SOGGA predicts that CoRu7 (Fm-3m) has a Poisson's ratio (Hill average) of 0.236, a longitudinal speed of sound in a polycrystal of 7.198 km/s, a transverse speed of sound in a polycrystal of 4.229 km/s and an elastic Debye temperature of 595.3 K.
DFT (PBEsol) gives Y6AlGaC2 (Fm-3m) a Poisson's ratio (Hill average) of 0.186, a longitudinal speed of sound in a polycrystal of 5.959 km/s, a transverse speed of sound in a polycrystal of 3.702 km/s and an elastic Debye temperature of 430.8 K.
DFT (PBEsol) predicts that ZrV4W (F-43m) has a Poisson's ratio (Hill average) of 0.429, a longitudinal speed of sound in a polycrystal of 5.155 km/s, a transverse speed of sound in a polycrystal of 1.815 km/s and an elastic Debye temperature of 250.1 K.
DFT (PBEsol) predicts that Pd4Mg3In5 (P-43m) has a Poisson's ratio (Hill average) of 0.370, a longitudinal speed of sound in a polycrystal of 3.989 km/s, a transverse speed of sound in a polycrystal of 1.812 km/s and an elastic Debye temperature of 220.7 K.
HISS gives V2MoFe (Fm-3m) a Poisson's ratio (Hill average) of 0.265, a longitudinal speed of sound in a polycrystal of 7.250 km/s, a transverse speed of sound in a polycrystal of 4.098 km/s and an elastic Debye temperature of 582.2 K.
DFT (PBEsol) gives Nb6MoPt (Pm-3) a Poisson's ratio (Hill average) of 0.332, a longitudinal speed of sound in a polycrystal of 5.593 km/s, a transverse speed of sound in a polycrystal of 2.808 km/s and an elastic Debye temperature of 364.2 K.
r2SCAN meta-GGA predicts that LuCu4In (F-43m) has a Poisson's ratio (Hill average) of 0.281, a longitudinal speed of sound in a polycrystal of 4.514 km/s, a transverse speed of sound in a polycrystal of 2.493 km/s and an elastic Debye temperature of 335.3 K. Measurements on it find a Debye temperature of 305 K (calorimetric, relaxation calorimetry).
DFT (PBEsol) gives AuAgCu (Imm2) a Poisson's ratio (Hill average) of 0.404, a longitudinal speed of sound in a polycrystal of 3.753 km/s, a transverse speed of sound in a polycrystal of 1.506 km/s and an elastic Debye temperature of 205.6 K.